Within r2SCAN, Ir2AlGa in Fm-3m is found to have a volume of 13.6 Å³/atom.

Within r2SCAN, TaMoRuNi₅ intermetallic in Pmm2 is found to have a volume of 12.3 Å³/atom.

Within r2SCAN+D3(BJ), 1T-VS₂ (at 3 GPa) is found to have a volume of 15.9 Å³/atom.

B4NP2As in P3m1 (at 7.5 GPa) was studied in GFN1-xTB (tight binding), where its volume equals 10.4 Å³/atom.

Within vdW-DF3-opt2, K₂NbBr₂I₄ in I4/mmm is found to have a volume of 35.9 Å³/atom.

In₃Ga₃P₅As in P3m1 (-1% uniaxial strain along [1-100]) was studied in PBEsol, where its volume equals 23.0 Å³/atom.

Within SevenNet-l3i5 (machine-learned potential), Sn3CuAu2 in R-3c is found to have a volume of 22.4 Å³/atom.

TiPt2S5Se in Cm (+1.5% uniaxial strain along [100]) was studied in PET-OMat-S+D3(BJ) (machine-learned potential), where its volume equals 18.5 Å³/atom.

Within r2SCAN, Cu2Ag in P63/mmc is found to have a volume of 13.8 Å³/atom.

In the lab, BiInO3 (Pnma) shows a volume of 13.99 Å³/atom (diffraction). BiInO3 in Pnma was studied in r2SCAN, where its volume equals 13.8 Å³/atom.

Within PET-OMat-S (machine-learned potential), the lanthanum chromium carbide LaCrC₂ in Amm2 (at 8 GPa) is found to have a volume of 13.6 Å³/atom.

Ca7Bi3O2 in I4/mmm was studied in vdW-DF-C09, where its volume equals 24.4 Å³/atom.

CuAgC₄N₆ in Amm2 (+1% biaxial strain in the (001) plane) was studied in PBEsol, where its volume equals 14.3 Å³/atom.

Within PBEsol, FePd₆Cu intermetallic in P4/mmm is found to have a volume of 13.9 Å³/atom.

Ta4Pd3Au in Pm was studied in PBEsol, where its volume equals 16.5 Å³/atom.

As measured, AgAlS2 (P3m1) has a volume of 18.14 Å³/atom (diffraction). Within PBEsol+U, the silver aluminum sulfide AgAlS₂ in R3̄m is found to have a volume of 19.3 Å³/atom.

the manganese indium fluoride MnInF₆ in R3̄m was studied in SevenNet-l3i5 (machine-learned potential), where its volume equals 12.1 Å³/atom.

the cadmium mercury zinc selenide CdHg₂Zn₂Se₅ in R3m was studied in r2SCAN+rVV10, where its volume equals 26.1 Å³/atom.

Within r2SCAN, Cu2HgSiSe4 in Pmn21 is found to have a volume of 22.6 Å³/atom.

Within r2SCAN, V₅Ir intermetallic in Cmmm is found to have a volume of 13.3 Å³/atom.

CaIrIn₂ intermetallic in Cmcm was studied in SevenNet-l3i5 (machine-learned potential), where its volume equals 23.0 Å³/atom.

Experimentally, unstrained CuAs2O4 (P42/mbc) has a volume of 14.69 Å³/atom (diffraction). Within r2SCAN+D3(BJ), trippkeite (CuAs₂O₄) (+1.5% biaxial strain in the (110) plane) is found to have a volume of 14.8 Å³/atom.

Within HSE06, In₂Al₄As₅Sb in P3m1 (+0.5% biaxial strain in the (0001) plane) is found to have a volume of 25.9 Å³/atom.

Within SOGGA11, MgZnSSe in P2/m is found to have a volume of 18.1 Å³/atom.